Calculated properties

chalcopyrite copper gallium sulfide [I-42d, No. 122] | revPBE+D3 | highest zone-center phonon frequency with LO-TO splitting 396 cm-1
A15 niobium-germanium [Pm-3n, No. 223] | LDA | enthalpy of formation -0.33 eV atom⁻¹
Na7Co2O6 [C2/c, No. 15] | r²SCAN | mean atomic volume 14.0 A^3/atom [experiment: volume 14.47 Å³/atom (diffraction)]
demicheleite-(Br) (bismuth sulfobromide) | vdW-DF-cx | unit cell dimension a 8.122 Å | lattice parameter b 4.037 Å | c 9.756 Å [experiment: a = 8.155, b = 4.064, c = 9.86 Å (powder X-ray diffraction, on the paper's own axes)]
Ce3Al [P63/mmc] | LAK | Ce spin moment 1.19 μB
diaspore (AlO(OH)) [Pnma] | rev-vdW-DF2 | enthalpy of formation -2.44 eV atom⁻¹ [experiment: formation enthalpy -1000 kJ/mol (evaluated fit to measured solubilities and phase equilibria)]
Cd12Ge17B8O58 [P-4, No. 81] | r2SCANh | calculated smallest valence-to-conduction band separation at the same k-point 3.85 eV
wolframite-type magnesium molybdate | BLYP | static dielectric constant κ 16.7 [experiment: MgMoO4 (C2/m): static permittivity 7.07 (ceramic, microwave frequency)]
TiFe [Pm-3m, No. 221] | vdW-DF-cx | mean atomic volume 12.4 A^3/atom [experiment: volume 13.18 Å³/atom (diffraction)]
calcite-type vanadium borate | revTPSS | mean atomic volume 9.0 A^3/atom [experiment: volume 8.64 Å³/atom (diffraction)]
cobalt monophosphide [Pnma, No. 62] | revTPSS | unit cell dimension a 5.005 Å | lattice parameter b 3.228 Å | c 5.452 Å [experiment: a = 5.6 Å (oP8, on the paper's own axes)]
bismuth zinc oxyborate [Pba2, No. 32] | revPBE | c33 148 GPa | c44 44.5 GPa | c66 42.3 GPa
cubic perovskite rubidium calcium fluoride | MS2 | bulk modulus 52 GPa [experiment: bulk modulus 50.33 GPa (perovskite, 298 K, adiabatic, ultrasonic pulse)]
Ag5SbS4 [Cmc21] | revPBE (remark: it relaxed far from the starting structure) | mean atomic volume 24.6 A^3/atom [experiment: volume 21.06 Å³/atom (diffraction)]
Sr2PbO4-type cadmium stannate | r2SCAN+rVV10 | unit cell dimension a 5.576 Å | lattice parameter b 9.874 Å | c 3.191 Å [experiment: a = 5.546, b = 9.888, c = 3.193 Å (diffraction, on the paper's own axes)]
Na3Li(SO4)2·6H2O [R3c] | RPBE | bulk modulus 22 GPa
CuAl2-type Zr2Ni | GGA-PBEsol | enthalpy of formation -0.35 eV atom⁻¹ [experiment: formation enthalpy -112 kJ/mol (powder, calorimetry)]
argyrodite Ag8GeS6, on the r2SCAN structure | G0W0@HSE06 | calculated smallest valence-to-conduction band separation at the same k-point 1.77 eV [experiment: band gap 1.39 eV (single crystal, photocurrent quantum yield spectra)]
LaNi12B6 [Cmc2_1, No. 36] | vdW-DF3-opt2 | net spin moment 0.00 μB per atom
CuSiO3·H2O [R-3, No. 148] | r2SCAN0 | mean atomic volume 9.8 A^3/atom [experiment: volume 9.34 Å³/atom (diffraction)]
Bi2Hg3S2Cl8 [C2/m, No. 12] | HSEsol | calculated band gap 3.99 eV [experiment: optical gap 3.26 eV (at an unstated temperature, by optical measurement)]
α-quartz germanium dioxide [P3_121, No. 152], on the r2SCAN structure | AFQMC | cohesive energy per atom 4.99 eV atom⁻¹ [experiment: cohesive energy 4.9094 eV per atom (hexagonal, 0 K)]
monoclinic zinc diarsenide, on the r2SCAN structure | evGW0 | calculated smallest valence-to-conduction band separation at the same k-point 1.07 eV [experiment: band gap 0.92 eV]
Rh2VSn [I4/mmm, No. 139] | vdW-DF3-opt2 | mean atomic volume 15.1 A^3/atom [experiment: volume 15.04 Å³/atom (diffraction)]